First-principles data

According to r2SCAN+U, BaThO₃ (No. 62) has an E_f of -3.72 eV/atom.

At the r2SCAN+rVV10 level, the (110) facet of L21 Ru₂VGe shows a surface energy σ of 2.28 J m⁻².

In experiments on CdSiP2 (chalcopyrite, I-42d), the density is 4 g/cm³. According to r2SCAN, CdSiP₂ (No. 33) has a D_calc of 3.96 g/cc, an energy above the lowest-energy combination of other phases of -112 meV per atom and a cohesive energy per atom of 3.42 eV/atom.

According to r2SCAN, RhIr₈ (No. 139) has a theoretical band-gap energy of 0.00 eV.

According to r2SCAN+rVV10, Cs₇K₂Ag₃As₂I₆ (No. 166) has a cell volume per atom of 41.0 A^3/atom.

At the r2SCAN level, the (001) facet of LiCaLaWO₆ (No. 4) shows a surface energy σ of 0.80 J m⁻².

At the r2SCAN level, Zn2In2N3 (P-3m1) shows an average surface energy of the equilibrium crystal shape of 0.81 J m⁻², a dominant facet family's share of the equilibrium crystal shape (ECS) area of 44 %, a flatness of the minimum-surface-energy crystal shape of 1.32, a degree of elongation of the equilibrium particle shape of 1, a Wulff crystal sphericity of 0.85 and a formation energy ΔEf for a 5 nm crystallite of 0.098 eV/atom.

According to r2SCAN, Sr₄Nb₅O₁₅ (No. 12) has a bulk modulus B of 196 GPa.

As measured, FeNi3 (Pm-3m) has an ordered moment of 2.75 μB (for Fe, neutron diffraction) and a saturation magnetisation of 1.21 T (aged for maximum atomic ordering, approximate value). According to r2SCAN, L12 FeNi₃ has a highest magnetic moment on any atom of 3.19 μB, a magnetisation μ0M of 1.43 T, an abs((N_↑ − N_↓)/(N_↑ + N_↓)) at EF of 58 % and a magnetic energy difference ΔE = E_other − EFM (lowest-energy other order) of 101 meV per magnetic atom.

In the lab, AlP (phase not stated) shows a band gap of 2.45 eV (approximate). According to HSE06, AlP (No. 164) has a theoretical band-gap energy of 1.39 eV.

At the r2SCAN+rVV10 level, RhPt₂SnBi₂ (No. 164) shows a D_calc of 13.43 g/cc, an energy above the lowest-energy combination of other phases of 33 meV per atom, a cohesive energy per atom of 4.77 eV/atom and a total density of states (TDOS) at EF of 0.47 per eV per atom.

According to r2SCAN+rVV10, V₂Mo₂O₁₁ (No. 5) has a magnetic moment per atom of 0.00 μB/atom.

According to r2SCAN+rVV10, the (010) facet of CdZnSn₂N₄ (No. 31) has a surface energy σ of 1.12 J m⁻².

At the r2SCAN level, Li3FeN2 (Ibam) shows a magnetic moment per atom of 0.00 μB/atom.

At the r2SCAN+U+rVV10 level, Ni₂V₄MoO₁₅ (No. 2) shows a bulk modulus B of 83 GPa.

At the r2SCAN level, ThP₂ (No. 62) shows a bulk modulus B of 103 GPa.

According to r2SCAN, Ni₅ZnTe₂ (No. 139) has a bulk modulus B of 30 GPa.

According to r2SCAN+rVV10, ScHf₂Ge₄VSe₁₂ (No. 5) has a D_calc of 5.71 g/cc, an energy above the lowest-energy combination of other phases of 59 meV per atom, a cohesive energy per atom of 4.45 eV/atom and a total density of states (TDOS) at EF of 0.11 per eV per atom.

At the r2SCAN level, Cs₈Zr₃Ti₁₁GeTaAsO₃₅ (No. 1) shows a magnetic moment per atom of 0.00 μB/atom.

At the r2SCAN+rVV10, against HSE06's band edges level, an interstitial hydrogen atom in In₈AsP₇ (No. 6) shows a donor depth below Ec of 0.25 eV, an acceptor CTL w.r.t. VBM of 1.04 eV, a distance of the deepest charge transition level from the closer band edge of 0.25 eV and a formation energy of H_i⁺ at the VBM of 0.98 eV.

Experiment gives NaSi3BO8 (reedmergnerite) a bulk modulus of 69.8 GPa (single crystal, 298 K, pressure derivative 4, single-crystal X-ray diffraction). According to r2SCAN+rVV10, NaSi₃BO₈ (No. 4) has a bulk modulus B of 63 GPa.

At the r2SCAN level, Y₂₃Ir₂₀ (No. 166) shows a magnetic moment per atom of 0.00 μB/atom.

At the DD-r2SCANH with spin-orbit coupling level, KGaH₃ (No. 14) shows a smallest vertical gap relative to the band gap Eg, both from DD-r2SCANH of 0.25 eV.

According to r2SCAN, Cu₂HgO₄ (No. 57) has an electronic contribution to the dielectric constant from r2SCAN of 12.78.

At the r2SCAN level, Re₂Mn₄Fe₈Si₄Bi₅ (No. 65) shows an elastic shear modulus of 32 GPa and a Young's modulus E of 85 GPa.

At the r2SCAN level, the (010) facet of NiCu₅SnGe (No. 6) (remark: on the NiCu2Sn side of (010), nearest to Ni) shows an activation barrier Ea for dissociative adsorption of H₂(g) calculated with the r2SCAN functional of 0.09 eV.

According to r2SCAN, the (001) facet of TlRh₃O₆ (No. 63) has a work function φ of 4.68 eV.

At the r2SCAN+rVV10 level, the (111) surface of Zn19SnTe20 (I-4) shows a surface energy σ of 0.49 J m⁻².

At the r2SCAN level, La₂ZnO₄ (No. 64) shows a magnetic moment per atom of 0.00 μB/atom.

At the r2SCAN level, CoRuAl₂ (No. 225) shows a theoretical band-gap energy of 0.00 eV.

According to r2SCAN+rVV10, HgCdTe₂ (No. 84) has a bulk modulus B of 12 GPa.

According to r2SCAN, TiSnO4 (Pbcn) has an elastic shear modulus of 108 GPa and a Young's modulus E of 276 GPa.